DFT results

* AuRhS₂ (No. 166): DFT-r2SCAN cell volume per atom 19.0 Å³ per atom
* CuAlCOCl₄ (No. 2): DFT (LDA) cell volume per atom 21.1 Å³ per atom [measured: volume = 24.41 Å³/atom (298 K, diffraction)]
* TiSiC₂ (No. 160), -1% biaxial strain in the (0001) plane: rev-vdW-DF2 cell volume per atom 11.6 Å³ per atom
* InBPSb (No. 25): DFT-PBEsol cell volume per atom 20.5 Å³ per atom
* Ta₂Nb₇ (No. 12): DFT-HSE06 cell volume per atom 17.9 Å³ per atom
* Cd₄Zn₃Te₇ (No. 160): PET-OMat-S (machine-learned potential) cell volume per atom 33.4 Å³ per atom
* CdZn₂STe₂ (No. 119), -1.5% uniaxial strain along [001]: vdW-DF-C09 cell volume per atom 26.5 Å³ per atom
* Fe₃GaSi₂ (No. 191), +0.8% biaxial strain in the (0001) plane: DFT-PBEsol cell volume per atom 13.2 Å³ per atom